DFT results

Calculations on intermetallic MgScGa₆ (P4/mmm) with AM05 (remark: doubtful: it includes the strain energy of another functional's geometry) yield a formation energy from the elements of -0.30 eV per atom.
With r²SCAN+D3(BJ), we obtain for MgSiO3 (Pmma) a formation energy from the elements of -3.04 eV per atom. In the lab, MgSiO3 (α1) shows a formation enthalpy of -1548.9 kJ/mol (298 K).
Calculations on ordered In₀.₆Ga₀.₄P₀.₆Sb₀.₄ (R3m) ([11̄00] axis strained uniaxially by +3%) with DFT-PBEsol (remark: without LO-TO splitting) yield a top zone-centre optical mode of 340 1/cm.
With DFT (r2SCAN), we obtain for wurtzite SiC ([11̄00] axis strained uniaxially by +1.6%) a ΔE vs. the undeformed cell of 4.105 meV/atom and a σ_uniaxial (tensile > 0) of 8.010 GPa.
With DFT (r2SCAN), we obtain for YScGa2N4 (P4mm) (remark: doubtful) a hole effective mass (harmonic mean over directions) of 0.431 m0.
Calculations on Ba4ZnIn (P4/mmm) (on the lattice of Sr4ZnIn) with optB88-vdW yield an electronic DOS in a window of about ±0.2 eV centered on the Fermi energy of 0.875 states/eV per atom.
Calculations on eta-AuSn₄ (Ccce) ([100] axis strained uniaxially by -3%) with hybrid DFT (HSE06) (remark: doubtful) yield a ΔE vs. the undeformed cell of 3.909 meV/atom.
With DFT (r2SCAN), we obtain for TiVRu2Si4 (P4/mmm) a theoretical band gap E_g of 0.00 eV.
Calculations on ordered SnS₁.₅Se₀.₅ (P3̄m1) with MACE-MPA-0+D3(BJ) (machine-learned potential) yield a cell volume per atom of 22.9 Å^3/atom.
Calculations on PtAuNi2Si2 (P3m1) with AM05 yield a cell volume per atom of 13.6 Å^3/atom.
With OFR2, we obtain for indium tin antimonide (In₄SnSb) (P4mm) a formation energy from the elements of 0.03 eV per atom.
Calculations on PtZr2S3Te3 (Cm) with HSE06+D3(BJ) yield a theoretical band gap E_g of 0.40 eV.
With DFT (LDA), we obtain for Ag2 Mg1 S4 Si1 (I4̄) a hole effective mass (harmonic mean over directions) of 1.081 m0.
With hybrid DFT (HSE06), we obtain for VMoSi2 (Pmm2) (on the lattice of TiMoSi2) a theoretical band gap E_g of 0.00 eV.
Calculations on CdSnTe2 (R-3m) with MACE-MPA-0 (machine-learned potential) yield a cell volume per atom of 30.7 Å^3/atom.
With DFT-PBEsol, we obtain for NbRu2Pt (P4/mmm) a cell volume per atom of 14.5 Å^3/atom.
Calculations on intermetallic MnFeAl (P4/nmm) with DFT (LDA) (remark: doubtful) yield a cell volume per atom of 10.9 Å^3/atom.
Calculations on magnesium thallium bismuth chloride (MgTlBiCl₆) (P312) ((112̄0) biaxial strain, ε = -2.4%) with N12 yield an average ε_∞ of 3.346 and an isotropically averaged refractive index n(λ → ∞) of 1.829.
Calculations on As1 B2 P1 (P3m1) (superlattice with 4/4 periodicity) with TASK yield a theoretical band gap E_g of 1.01 eV.
Calculations on Zn2Ge2Bi3As (C2) with DFT (r2SCAN) (remark: without LO-TO splitting) yield a top zone-centre optical mode of 232 1/cm.
With DFT-PBEsol, we obtain for In4GaAs5 (Imm2) (-2% uniaxial strain along [100]) a cell volume per atom of 26.8 Å^3/atom.
With RPA@PBEsol, we obtain for rock-salt TiN (Fm-3m) (remark: doubtful: it includes the strain energy of another functional's geometry) a formation energy from the elements of -1.75 eV per atom. In the lab, it shows a formation enthalpy of -338 kJ/mol (rock-salt (B1), 293 K).
With DSH, we obtain for InGaP2 (P3m1) a theoretical band gap E_g of 1.54 eV. In experiments on InGaP2 (phase not stated), the band gap is 1.86 eV (lattice-matched to GaAs; varies with ordering).
With DFT (r2SCAN), we obtain for weberite-type La3TaO7 (Cmcm) (-1% uniaxial strain along [010]) a cell volume per atom of 14.9 Å^3/atom.
With DFT-PBEsol, we obtain for BaSrMgTe3 (Cmcm) (on the lattice of BaCaMgTe3) a lowest optical phonon frequency at Γ (imaginary shown as negative) of 18.45 1/cm, an average ε_∞ of 6.980 and an isotropically averaged refractive index n(λ → ∞) of 2.642.
Calculations on rutile-type ZrO₂ with hybrid DFT (HSE06) yield a theoretical E_g (direct) of 5.159 eV. In the lab, ZrO2 (monoclinic, P21/c) shows a smallest direct gap of 5.3 eV (electron energy loss spectroscopy).
With DFT-PBEsol, we obtain for yttrium thallium selenide (YTlSe₂) (P6₃/mmc) a Debye temperature derived from elastic moduli of 207.4 K.
With DFT (r2SCAN), we obtain for Ge1 Hg2 Te4 (I4̄2m) a lowest optical phonon frequency at Γ (imaginary shown as negative) of 33.11 1/cm.
With HISS, we obtain for intermetallic Ta₂Ru₃IrAl₂ (P4mm) a theoretical band gap E_g of 0.00 eV.
With r²SCAN+rVV10, we obtain for Hf3 S1 Se9 Sn2 (P3m1) a conduction-band effective mass of 0.43 m0.
Calculations on ordered TiGe₀.₅Si₁.₅ (P4/mmm) with SCAN yield a cell volume per atom of 14.6 Å^3/atom.
With DFT (r2SCAN), we obtain for aluminum silicide (Al₃Si) (Pm3̄m) (at the lattice parameters of Al₃Ge) a resistivity ρ at 300 K of 7.8 micro-ohm cm.